Computed values

PBEsol run on CeAl4 (I4/mmm) finished: energy of formation = -0.25 eV/atom; vs experiment: CeAl4 (phase not stated): formation enthalpy = -39 kcal/mol (298 K)
HSE06 run on clinopyroxene MgGeO3 finished: calculated least direct gap = 4.73 eV; vs experiment: MgGeO3 (Pbca): optical gap = 5.68 eV (polycrystal, 295 K, diffuse reflectance)
r²SCAN+rVV10 run on Cs-Ir-Al-Sn compound CsIr4Al3Sn (P4/nmm) finished: volume = 18.8 Å³/atom
RPBE run on Ni3ZnN (Pm-3m), (100) surface finished: adsorption energy of NH3 by RPBE = -0.63 eV
HSE06 run on Ti2GeO6 (P42/mnm) finished: energy of formation = -2.66 eV/atom
r2SCAN run on Zn2Ge3Ta2O13 (P-1) finished: shear modulus = 78 GPa, Young's modulus = 206 GPa
r2SCAN run on CeC (Fm-3m) finished: density = 7.21 g/cm³, energy above competing phases = 123 meV/atom, cohesive energy = 5.99 eV/atom, states at Fermi level = 0.57 per eV per atom; vs experiment: CeC (phase not stated): density = 7.483 g/cm³ (X-ray)
r²SCAN+U run on FeSnB2O6 (R-3) finished: shear modulus = 66 GPa, Young's modulus = 174 GPa
r²SCAN+rVV10 run on ordered Cu2Te0.5S0.5 (C2221) finished: bulk modulus = 82 GPa
r2SCAN run on CsSi27Sb3 (P-31m) finished: density = 2.94 g/cm³, energy above competing phases = 52 meV/atom, cohesive energy = 4.33 eV/atom, states at Fermi level = 0.16 per eV per atom
SCAN run on NaTaW3O12 (sodium tantalum tungsten oxide) (C2/c) finished: density = 5.77 g/cm³
r²SCAN+rVV10 run on KCa13Sb7 (P4/nmm) finished: shear modulus = 25 GPa, Young's modulus = 60 GPa
the study of doping limits (r²SCAN+rVV10, against HSE06's band edges) run on β-Zn2BaAs2 finished: p-type doping limit above the valence-band top = -1.01 eV, n-type doping limit below the conduction-band bottom = -0.42 eV
r2SCAN run on Eu6Cl3F11 (Pm), interstitial He finished: binding energy of one added He atom = -0.08 eV, volume that one added He atom takes up = 1.6 Å³, change of the cell's net moment with one He atom added = 0.00 μB
r2SCAN run on SrLaGaO4 (strontium lanthanum gallium oxide) (I4mm) finished: energy of formation = -2.99 eV/atom
DD-r²SCANH with spin-orbit coupling run on MgCs2GeTe2Se2 (P-421m) finished: excess of the least direct gap over the band gap by DD-r2SCANH = 0.00 eV